Simulation summary

* intermetallic Fe3CoMnNi in #99, -0.8% biaxial strain in the (001) plane: DFT (PBEsol) net magnetization 1.80 μB per atom
* barium strontium titanium oxide (BaSr3Ti4O12) in #38: SG4 conduction-band effective mass 0.57 m_0
* barium lead manganese oxide (Ba2PbMnO6) in #164, spins parallel: r2SCAN meta-GGA net magnetization 0.30 μB per atom
* strontium bismuth niobium oxide (Sr2BiNbO6) in #12: r2SCAN meta-GGA conduction-band effective mass 0.50 m_0
* NbPtS3Se in #156: optB86b-vdW average DOS within approximately ±0.2 eV of the Fermi level 0.399 states/eV per atom
* OsCl4 (osmium tetrachloride) in #65: rev-vdW-DF2 volume per atom 23.2 Å³/atom
* intermetallic Ca2Ni2Cu in #71: DFT (PBEsol) elastic-constant Debye temperature T_D 336.9 K
* CoRh2Se2S2 in #74: HSE06 hybrid DFT computed energy band gap 0.00 eV
* intermetallic Sr2IrPt in #160: HSE06 hybrid DFT average DOS within approximately ±0.2 eV of the Fermi level 0.377 states/eV per atom, mean Fermi velocity ⟨v_F⟩ 6.159 10⁵ m/s
* magnesium indium manganese sulfide (Mg2In3MnS8) in #166: MGGAC average DOS within approximately ±0.4 eV of the Fermi level 0.148 states/eV per atom, spin polarisation in the vicinity of the Fermi level 99.86 %, max. atomic spin moment m_s 4.056 Bohr magnetons
* intermetallic RuBi2 in #225: PET-OMat-S (machine-learned potential) G_H 25.09 GPa, polycrystalline Young's modulus (Hill) 68.51 GPa, relative energy vs. the C2/m polymorph 112.4 meV/atom, VRH Poisson's ratio 0.365, aggregate compressional wave velocity V_P 3.204 km/s, S-wave velocity of the polycrystalline material 1.477 km/s
* AgPS3 in #71: r2SCAN meta-GGA volume per atom 24.5 Å³/atom [experiment: AgPS3 (C2/m): volume 21.13 Å³/atom (diffraction)]